Simulation summary

Mg2VBr6 (space group P-31m), Se substituting for Br, 5.56% Se / r2SCAN / unit-cell parameter a 6.616 angstrom / c-axis lattice parameter 5.980 angstrom / ⟨d$_{NN}$⟩ (dopant site, 3-fold coordination) 2.556 angstrom / relative variation of the volume per atom -0.666 %
Co1 Mo2 S4 (space group C2/m) / PBE / unit-cell parameter a 12.39 angstrom / b 3.201 angstrom / c-axis lattice parameter 5.921 angstrom / ρ 5.904 g/cm^3 / ⟨d$_{NN}$⟩ 2.332 angstrom / lattice angle β of the conventional cell 114.8 degrees [observed: a = 13.091, b = 3.277, c = 5.897 Å (diffraction, on the paper's own axes)]
beta-Ti$_3$Au / r2SCAN / unit-cell parameter a 5.087 angstrom [observed: a = 5.096 Å (diffraction)]
Hf1 O8 Si2 Sn1 (space group I$\bar{4}$m2) / PBE / unit-cell parameter a 6.606 angstrom / c-axis lattice parameter 6.053 angstrom
LaYO3 (space group P3m1), Cd substituting for Y, 1 in 6 / PBEsol / unit-cell parameter a 3.794 angstrom / c-axis lattice parameter 5.908 angstrom / ⟨d$_{NN}$⟩ (dopant site, 4-fold coordination) 2.259 angstrom / relative variation of the volume per atom 0.483 %
chalcopyrite CuInSe$_2$ (space group I$\bar{4}$2d) / PBEsol / unit-cell parameter a 5.762 angstrom / c-axis lattice parameter 11.60 angstrom [observed: a = 5.78 Å (experimental value quoted from Parkes et al.)]
Nb1 P2 Ta1 (space group Imm2) / r2SCAN / unit-cell parameter a 3.324 angstrom / b 6.643 angstrom / c-axis lattice parameter 5.760 angstrom
rhombohedral LaAlO$_3$, Fe substitutional on Al, sublattice concentration 1/8 / PBEsol / unit-cell parameter a 5.358 angstrom / c-axis lattice parameter 13.03 angstrom / ⟨d$_{NN}$⟩ (dopant site, 6-fold coordination) 1.912 angstrom / relative variation of the volume per atom 0.052 %
O8 Ti3 V1 (space group Cmmm), Sc substitutional on Ti (site 1 of 2), sublattice concentration 1/6 / PBEsol / unit-cell parameter a 6.441 angstrom / b 6.563 angstrom / c-axis lattice parameter 5.904 angstrom / ⟨d$_{NN}$⟩ (dopant site, 6-fold coordination) 2.067 angstrom / relative variation of the volume per atom 2.040 %
Al2SeS (space group P-6m2), P substituting for Se, 1 in 18 / PBE+D3(BJ) / unit-cell parameter a 3.646 angstrom / c-axis lattice parameter 15.95 angstrom / ⟨d$_{NN}$⟩ (dopant site, 3-fold coordination) 2.300 angstrom / relative variation of the volume per atom -0.377 %
Cl4 Cs3 Rb1 (space group Cmmm) / PBE / unit-cell parameter a 8.301 angstrom / b 16.59 angstrom / c-axis lattice parameter 4.147 angstrom
Al1 O3 Sc1 (space group R32), F substitutional on O (next to 2 Al and 2 Sc), sublattice concentration 1/24 / PBE / unit-cell parameter a 5.123 angstrom / c-axis lattice parameter 13.70 angstrom / ⟨d$_{NN}$⟩ (dopant site, 4-fold coordination) 2.159 angstrom / relative variation of the volume per atom 0.679 %
Al1 As1 Ga1 N1 (space group P3m1) / PBE / unit-cell parameter a 3.616 angstrom / c-axis lattice parameter 6.028 angstrom
Mo1 S4 W1 (space group P$\bar{3}$m1), Bi substitutional on Mo, sublattice concentration 1/8 / PBE+D3(BJ) / unit-cell parameter a 3.197 angstrom / c-axis lattice parameter 24.06 angstrom / ⟨d$_{NN}$⟩ (dopant site, 6-fold coordination) 2.609 angstrom / relative variation of the volume per atom 2.319 %
Cl2 Li5 N1 (space group R$\bar{3}$m), Si substitutional on N, sublattice concentration 1/4 / r2SCAN / unit-cell parameter a 3.750 angstrom / c-axis lattice parameter 29.35 angstrom / ⟨d$_{NN}$⟩ (dopant site, 8-fold coordination) 2.404 angstrom / relative variation of the volume per atom 10.08 %
Co (space group Fm-3m), Mn substituting for Co, 3.7% Mn / PBEsol / unit-cell parameter a 3.476 angstrom / ⟨d$_{NN}$⟩ (dopant site, 12-fold coordination) 2.486 angstrom / relative variation of the volume per atom 0.433 %
Ge2 Si3 (space group P$\bar{1}$), Sb substitutional on Si (next to 3 Ge and 1 Si), sublattice concentration 1/18 / PBEsol / unit-cell parameter a 3.945 angstrom / b 5.533 angstrom / c-axis lattice parameter 10.42 angstrom / ⟨d$_{NN}$⟩ (dopant site, 4-fold coordination) 2.615 angstrom / relative variation of the volume per atom 1.727 %
S2 Se1 Sn2 Te1 (space group P3m1) / PBE+D3(BJ) / unit-cell parameter a 3.800 angstrom / c-axis lattice parameter 12.04 angstrom
Cs1 Mn1 P1 (space group P4/nmm) / PBEsol / unit-cell parameter a 3.809 angstrom / c-axis lattice parameter 12.10 angstrom / ρ 4.140 g/cm^3 / ⟨d$_{NN}$⟩ 2.652 angstrom / smallest interatomic separation 2.261 angstrom [observed: a = 4.28 Å (powder, 5 K, neutron diffraction)]
Mg3 P2 (space group Pn$\bar{3}$m), Se substitutional on P, 12.5% Se substitution / r2SCAN / unit-cell parameter a 6.010 angstrom / ⟨d$_{NN}$⟩ (dopant site, 6-fold coordination) 2.755 angstrom / relative variation of the volume per atom 1.348 %
zincblende InN / PBE / unit-cell parameter a 5.053 angstrom / ρ 6.634 g/cm^3 / ⟨d$_{NN}$⟩ 2.188 angstrom / smallest interatomic separation 2.188 angstrom [observed: a = 4.98 Å (cubic, 300 K), density 6.97 g/cm³ (cubic, X-ray)]
beta-Si$_3$N$_4$, O substitutional on N (site 1 of 2), 6.25% O substitution / PBEsol / unit-cell parameter a 7.650 angstrom / c-axis lattice parameter 2.924 angstrom / ⟨d$_{NN}$⟩ (dopant site, 3-fold coordination) 1.813 angstrom / relative variation of the volume per atom 0.960 %
Al4 Ga1 N5 (space group R$\bar{3}$m) / PBEsol / unit-cell parameter a 2.886 angstrom / c-axis lattice parameter 35.37 angstrom
Mo1 Nb1 Si8 W2 (space group P2/m) / LDA / unit-cell parameter a 6.395 angstrom / b 3.195 angstrom / c-axis lattice parameter 8.492 angstrom